According to r²SCAN, for the best-conducting or the mean polarisation, orthorhombic Ga1 Rh1 Y1 (space group Pnma) has an energy of the lowest plasmon for the best-conducting or the mean polarisation of 14.18 eV.
At the r2SCAN level, monoclinic I1 In1 Te1 (space group P2$_1$/c) shows a hole mass in the heaviest direction of 3.29 mₑ, a holes' distance to the next band at their edge of 0.08 eV, an electrons' least distance to the next band, among the states near their edge of 0.08 eV, a holes' least distance to the next band, among the states near their edge of 0.00 eV and a mean electron mass within the layers in r2SCAN of 0.72 mₑ.
According to optB86b-vdW, trigonal B1 Cl2 Zr2 (space group P$\bar{3}$m1) has an energy of formation of -1.56 eV per atom.
According to r2SCAN, LiAlGe (space group F-43m) has a density of 3.33 g/cm³ and a cohesive energy of 3.37 eV/atom.
According to r²SCAN+rVV10, monoclinic Bi1 Nb2 O8 Y1 (space group P2) has a computed band gap of 2.90 eV.
At the HSE06 level, ZnBe3Te4 (space group P-4m2) shows a computed least direct gap of 2.65 eV.
At the r²SCAN+rVV10 level, rhombohedral C1 O6 Pb2 Se1 (space group R3) shows a net moment of 0.00 μB per atom.
According to r2SCAN, orthorhombic BBO (space group Aea2) has a net moment of 0.00 μB per atom.
At the r²SCAN+rVV10 level, HI (space group P42/n) shows an energy of formation of 0.02 eV per atom.
At the PBEsol level, hexagonal P1 Pd1 Sr1 (space group P6$_3$/mmc) shows a ratio of the highest to the lowest resistivity by direction of 23.42, a phonon-limited resistivity at 300 K along the best direction of 19.29 μΩ cm and a resistivity at 300 K of a square wire 8 nm wide of 28.2 μΩ cm.
According to r²SCAN+rVV10, tetragonal Ga1 N1 Th1 (space group P4/nmm) has a net moment of 0.00 μB per atom.
According to r²SCAN+rVV10 with independent particles and r²SCAN+rVV10's gap, rhombohedral As1 Ge1 Te3 (space group R$\bar{3}$) has an electronic permittivity by independent particles of 22.97 and a spread of the onset of absorption between polarisations of 0.06 eV.
At the r2SCAN level, rhombohedral Ba4 Li1 O3 (space group R$\bar{3}$m) shows a volume of 26.9 Å³ per atom.
According to PET-OMAD, half-Heusler TaFeSb has a rise of pressure for each kelvin at fixed volume and 300 K by a learned potential of 3.37 MPa/K.
At the HSE06 level, monoclinic Cs1 Li6 Rb1 S4 (space group Cm) shows a computed band gap of 4.21 eV.
According to phonons alone in r²SCAN, at 300 K, LiIr (space group P63/mmc) has a mean free path of electrons at 300 K in r2SCAN of 8.1 nm.
According to Boltzmann equation in PET-MAD, on a structure that the potential relaxed and DFT didn't, monoclinic F6 Rb1 Sn1 Y1 (space group P2$_1$/m) (temperature: 300) has a share of the lattice thermal conductivity that is tunnelling between modes at 300 K by the Boltzmann equation in a learned potential of 32 %, a share of the heat-carrying phonons' scattering that is by four-phonon collisions at 300 K by the Boltzmann equation in a learned potential of 13 % and a free path beyond which half of the heat is carried at 300 K by the Boltzmann equation in a learned potential of 6.2 nm.
According to BSE on r²SCAN, tetragonal Bi2 I1 Nd1 O4 (space group P4/mmm) has a linear dichroism of the O K edge of 1.133 Mb and a depth of the O K edge's first peak under the conduction band by the Bethe-Salpeter equation of -1.1 eV.
At the HSE06+D3 level, monoclinic Se6 Th1 Zr1 (space group Pm) shows a computed band gap of 1.38 eV.
According to r2SCAN, monoclinic silver tetrafluoroaurate (space group C2/m) has a volume of 15.2 Å³ per atom. In experiments on AgAuF4 (I4/mcm), the volume is 15.12 Å³/atom (diffraction).
At the r²SCAN+D4 level, rhombohedral Br2 C1 Lu2 (space group R$\bar{3}$m) shows an energy of formation of -1.55 eV per atom.
At the r²SCAN+rVV10 level, orthorhombic lithium molybdenum selenide (space group Imma) shows an energy of formation of -0.68 eV per atom.
According to r2SCAN, CaPt2Si2 (space group I4/mmm) has a computed band gap of 0.00 eV.
At the HSE06+D3 level, hexagonal As2 Hg1 (space group P6$_3$/mmc) shows a volume of 25.2 Å³ per atom.